GGA-PBEsol run on KBa2Nb3O9 (P-3m1, no. 164) finished: mean density of states in a window of roughly ±0.4 eV centred on E_F = 0.199 states/eV per atom
GGA-PBE run on AlB2As3 (P3m1, no. 156) finished: mean density of states in a window of roughly ±0.4 eV centred on E_F = 0.226 states/eV per atom
rev-vdW-DF2 run on Sc2Ge2Te5 (P3m1, no. 156), P3m1 chemical order, 36% hetero-pairs finished: mean density of states in a window of roughly ±0.4 eV centred on E_F = 0.238 states/eV per atom, energy per atom referenced to the P-3m1-ordered phase with 29% unlike pairs = 3.776 meV per atom
GGA-PBEsol run on Al2Ir (P4/mmm) finished: mean density of states in a window of roughly ±0.4 eV centred on E_F = 0.331 states/eV per atom
GGA-PBE run on Mn2FeNi9 (Cmmm, no. 65), +2% biaxial strain parallel to (001) finished: mean density of states in a window of roughly ±0.4 eV centred on E_F = 0.788 states/eV per atom, spin polarization near the Fermi level = -19.34 %, max. atomic spin moment m_s = 3.465 μ_B
GGA-PBEsol run on oxyvanite (trivanadium pentoxide) finished: mean density of states in a window of roughly ±0.4 eV centred on E_F = 0.639 states/eV per atom, spin polarization near the Fermi level = 79.77 %, max. atomic spin moment m_s = 1.667 μ_B [measured: V3O5 (P2/c): ordered moment = 1.28 μB (for V, the largest among four V sites, at 1.5 K, by neutron diffraction, on a powder)]
GGA-PBE run on LaRu4As12 (Im-3, no. 204), constrained to the LaRu4P12 lattice finished: mean density of states in a window of roughly ±0.4 eV centred on E_F = 0.194 states/eV per atom
WC run on Hf2WMo3N6 (P3m1, no. 156), at p = 3 GPa finished: mean density of states in a window of roughly ±0.4 eV centred on E_F = 0.396 states/eV per atom
GGA-PBEsol run on Ti2NbCN2 (Amm2, no. 38), +1% (100) biaxial strain, out-of-plane dimension fixed finished: mean density of states in a window of roughly ±0.4 eV centred on E_F = 0.380 states/eV per atom, elastic strain energy = 4.519 meV per atom, mean biaxial stress (tension positive) = 7.431 GPa
optB86b-vdW run on ReTiMo2Te8 (Pmm2, no. 25) finished: mean density of states in a window of roughly ±0.4 eV centred on E_F = 0.609 states/eV per atom, spin polarization near the Fermi level = 1.41 %, max. atomic spin moment m_s = 0.128 μ_B
PW91 run on TaV5N6 (P-6m2, no. 187), constrained to the TaW5N6 lattice finished: mean density of states in a window of roughly ±0.4 eV centred on E_F = 0.231 states/eV per atom
r²SCAN run on TaNbO4 (Pmmm, no. 47), [010] axis strained uniaxially by +0.5% finished: mean density of states in a window of roughly ±0.4 eV centred on E_F = 0.381 states/eV per atom, elastic strain energy = 0.362 meV per atom, σ_uniaxial (tensile > 0) = 2.456 GPa
LDA run on TaNbN2 (P-6m2, no. 187) finished: mean density of states in a window of roughly ±0.4 eV centred on E_F = 0.099 states/eV per atom
GGA-PBE run on TiRuO4 (Pmn2_1, no. 31), [001] axis strained uniaxially by -1.5% (remark: doubtful) finished: mean density of states in a window of roughly ±0.4 eV centred on E_F = 0.431 states/eV per atom, spin polarization near the Fermi level = -12.11 %
SCAN run on LuBa2Cu3O6 (P4/mmm, no. 123), [001] axis strained uniaxially by +0.8% (remark: doubtful) finished: mean density of states in a window of roughly ±0.4 eV centred on E_F = 0.225 states/eV per atom
GGA-PBE run on A-site-ordered spinel CuGaCr4S8, [111] axis strained uniaxially by -1% (remark: doubtful) finished: mean density of states in a window of roughly ±0.4 eV centred on E_F = 0.114 states/eV per atom, spin polarization near the Fermi level = 40.30 %, σ_uniaxial (tensile > 0) = -1.239 GPa
AM05 run on SrHfRu2Ge2 (Pmn2_1, no. 31), [010] axis strained uniaxially by +1% finished: mean density of states in a window of roughly ±0.4 eV centred on E_F = 0.605 states/eV per atom
r²SCAN run on ZrSn2PtTe8 (C2/m, no. 12) finished: mean density of states in a window of roughly ±0.4 eV centred on E_F = 0.416 states/eV per atom
GGA-PBEsol run on MoCoSiGe (Pmm2, no. 25), constrained to the MoRuSiGe lattice finished: mean density of states in a window of roughly ±0.4 eV centred on E_F = 0.803 states/eV per atom, spin polarization near the Fermi level = -2.04 %, max. atomic spin moment m_s = 0.309 μ_B
GGA-PBEsol run on Ni8Ge5Si3 (Pm, no. 6), [100]–[010] shear strain: +4.5% finished: mean density of states in a window of roughly ±0.4 eV centred on E_F = 0.315 states/eV per atom
GGA-PBE run on CuCo2S4 (Fd-3m), at 10 GPa finished: mean density of states in a window of roughly ±0.4 eV centred on E_F = 0.418 states/eV per atom
GGA-PBE run on MgFeCr4O8 (Imm2, no. 44), [100] axis strained uniaxially by +0.75% (remark: doubtful) finished: mean density of states in a window of roughly ±0.4 eV centred on E_F = 0.212 states/eV per atom, spin polarization near the Fermi level = -99.15 %
r2SCAN+D4 run on Bi2Se (P-3m1, no. 164) (remark: doubtful) finished: mean density of states in a window of roughly ±0.4 eV centred on E_F = 0.449 states/eV per atom
LDA run on Sn2WMoS8 (Pmm2, no. 25) finished: mean density of states in a window of roughly ±0.4 eV centred on E_F = 0.338 states/eV per atom